Calculated properties

| Formula | Space group | Case | Functional | Result | experimental value |
|---|---|---|---|---|---|
| MnFe4Co4Ni | P4mm | - | PET-OMat-S (machine-learned potential) | c44 96.26 GPa; Poisson's ratio (Voigt–Reuss–Hill average) 0.315; longitudinal acoustic velocity (polycrystalline average) 4.931 km/s; S-wave velocity of the polycrystalline material 2.566 km/s; elastic Debye temperature θD 382.7 K | - |
| NiPbBr6 | R-3 | - | DFT-r2SCAN | c44 14.85 GPa; Poisson's ratio (Voigt–Reuss–Hill average) 0.324; longitudinal acoustic velocity (polycrystalline average) 2.757 km/s; S-wave velocity of the polycrystalline material 1.407 km/s; elastic Debye temperature θD 153.2 K | - |
| IrRh6Cd | P4/mmm | lattice fixed to that of IrRh6Zn | DFT-HSE06 | c44 191.4 GPa; Poisson's ratio (Voigt–Reuss–Hill average) 0.281; longitudinal acoustic velocity (polycrystalline average) 6.175 km/s; S-wave velocity of the polycrystalline material 3.408 km/s; elastic Debye temperature θD 473.9 K | - |
| CsKCu2C4 | P4/mmm | - | SevenNet-0 (machine-learned potential) | c44 2.94 GPa; Poisson's ratio (Voigt–Reuss–Hill average) 0.257 | - |
| Nb5Se4 | I4/m | - | SevenNet-l3i5 (machine-learned potential) | c44 44.79 GPa; Poisson's ratio (Voigt–Reuss–Hill average) 0.352; longitudinal acoustic velocity (polycrystalline average) 4.208 km/s; S-wave velocity of the polycrystalline material 2.009 km/s; elastic Debye temperature θD 251.1 K | Debye temperature 298 K (polycrystal, calorimetric, low-temperature heat capacity) |
| PtPd2Al | P4/mmm | - | PET-OMat-S (machine-learned potential) | c44 83.91 GPa; Poisson's ratio (Voigt–Reuss–Hill average) 0.363; longitudinal acoustic velocity (polycrystalline average) 4.596 km/s; S-wave velocity of the polycrystalline material 2.129 km/s; elastic Debye temperature θD 290.2 K | - |
| NbW4Cr5 | P4/mmm | - | PET-OMat-S (machine-learned potential) | c44 91.08 GPa; Poisson's ratio (Voigt–Reuss–Hill average) 0.308; longitudinal acoustic velocity (polycrystalline average) 5.595 km/s; S-wave velocity of the polycrystalline material 2.948 km/s; elastic Debye temperature θD 406.4 K | - |
| Ir8CuAg | P4/m | - | MACE-MPA-0 (machine-learned potential) | c44 157.2 GPa; Poisson's ratio (Voigt–Reuss–Hill average) 0.316; longitudinal acoustic velocity (polycrystalline average) 5.009 km/s; S-wave velocity of the polycrystalline material 2.597 km/s; elastic Debye temperature θD 356.4 K | - |
| CoPt2Pd | P4/mmm | - | MACE-MPA-0 (machine-learned potential) | c44 104.7 GPa; Poisson's ratio (Voigt–Reuss–Hill average) 0.336; longitudinal acoustic velocity (polycrystalline average) 4.615 km/s; S-wave velocity of the polycrystalline material 2.295 km/s; elastic Debye temperature θD 314.1 K | - |
| Ba2VInAl2S8 | P-42m | - | DFT-r2SCAN | c44 13.14 GPa; maximum site-projected spin moment 1.796 μB; Poisson's ratio (Voigt–Reuss–Hill average) 0.283; longitudinal acoustic velocity (polycrystalline average) 4.130 km/s; S-wave velocity of the polycrystalline material 2.272 km/s; elastic Debye temperature θD 251.0 K | - |
| Li2V2Se3S | P3m1 | lattice fixed to that of Li2Nb2Se3S | DFT-PBEsol | c44 34.19 GPa; Poisson's ratio (Voigt–Reuss–Hill average) 0.190; longitudinal acoustic velocity (polycrystalline average) 4.835 km/s; S-wave velocity of the polycrystalline material 2.990 km/s; elastic Debye temperature θD 380.9 K | - |
| Ru5Ni2Si4 | P3m1 | - | PET-OMat-S (machine-learned potential) | c44 37.17 GPa; Poisson's ratio (Voigt–Reuss–Hill average) 0.391; longitudinal acoustic velocity (polycrystalline average) 5.893 km/s; S-wave velocity of the polycrystalline material 2.491 km/s; elastic Debye temperature θD 354.1 K | - |